Crystal; Symmetry; Case; Functional; Remark; Result; observed
C3Si2; Imma; +0.8% (010) biaxial strain; GFN1-xTB (tight binding); doubtful: the k-mesh, or the interpolation on it, may be too coarse; electronic density of states near the Fermi level (within about 0.2 eV) 0.210 states/eV per atom; -
Hf2N2O; C2/m; -2% (001) biaxial strain; HSE06@PBE; -; computed direct band gap 3.316 eV; -
HgTe4Zn3; I-42m; -; r2SCAN0; -; computed direct band gap 2.511 eV; -
AgCuS; Ima2; -; HSE06+D3(BJ); -; "strong-absorption onset (α = 10 μm⁻¹) 2.426 eV; spectral reflectance at 589 nm 28.80 %; optical constant n at 589 nm 3.308; imaginary refractive index (589 nm) 0.160; optical constant n at 193 nm 1.962; imaginary refractive index (193 nm) 1.517"; -
HfPt2Se8V; P2/m; non-spin-polarized; rev-vdW-DF2; -; computed band gap Eg 0.00 eV; -
Ba2Ca4Si3GeO14; Pm; -; HSE06; -; computed band gap Eg 5.48 eV; -
AsGeSe; Pnna; +1.5% [100] uniaxial strain; HSE06+D3(BJ); -; computed direct band gap 2.413 eV; -
TiNb2Ru4Al; R-3m; R-3m order with 100% unlike pairs; r2SCAN; -; electronic density of states near the Fermi level (within about 0.4 eV) 0.523 states/eV per atom; -
Ca4RuO6; R-3c; -; TM; -; "electronic density of states near the Fermi level (within about 0.4 eV) 0.200 states/eV per atom; spin polarisation near the Fermi level -90.81 %; largest on-site spin moment 1.400 Bohr magnetons"; -
Al6C3N2; R-3m; pressure: 12 GPa; HSE06; doubtful: the gap is so narrow that the bands may be crossed or inverted; computed direct band gap 0.941 eV; -
R-Nb2O5; C2/m; +2.4% uniaxial strain along [001]; vdW-DF3-opt1; -; average volume per atom 14.2 Å³/atom; unstrained Nb2O5 (C2/m): volume = 14.64 Å³/atom (diffraction)
MgAu5P; P4/mmm; -; r2SCAN; -; ΔHf -0.12 eV per atom; -
C8H7BrO2; P-1; pressure: 6 GPa; r2SCAN+D4; -; average volume per atom 8.3 Å³/atom; C8H7BrO2 (P-1) at ambient pressure: volume = 10.70 Å³/atom (173 K, diffraction)
CaCu4SbAs; Cmmm; at 6 GPa; PBEsol; -; average volume per atom 15.5 Å³/atom; -
Ba2FePbS6; P4/mmm; -; PBEsol; -; average volume per atom 24.1 Å³/atom; -
I4K2Mg; Cmmm; -; r2SCAN; -; lowest Γ-point phonon frequency excluding acoustic modes (imaginary reported as negative) 39.43 cm^-1; -
CaO3Pt; Cmcm; -; r2SCAN; -; average volume per atom 11.5 Å³/atom; volume = 11.40 Å³/atom (diffraction)
Al2Ga2InSb5; Cm; Imm2-ordered; PBEsol; -; average volume per atom 30.0 Å³/atom; -
C4Hf2ScV; P2/m; -; r2SCAN; -; ΔHf -0.83 eV per atom; -
Sc2V3Rh; R-3m; -; r2SCAN; -; bulk modulus B 141 GPa; -
Co7Ni3; C2/m; -; MACE-MPA-0 (machine-learned potential); -; ΔHf 0.00 eV per atom; -
β-PbO; Pbcm; +1% uniaxial strain along [010]; DD-RSH-CAM; -; "computed direct band gap 3.595 eV; median ħω of optical transitions 6.378 eV"; unstrained PbO (P4/nmm): smallest direct gap = 2.84 eV (300 K, optical absorption)
Al3GaP4; Amm2; -; r2SCAN; doubtful; CBM effective mass 0.39 m_0; -
NaZrPO5; C2/c; +3.6% biaxial strain in the (001) plane; GAM; -; "median ħω of optical transitions 8.761 eV; E_strained − E_unstrained 15.01 meV per atom; mean in-plane normal stress in the tension-positive convention 5.301 GPa"; -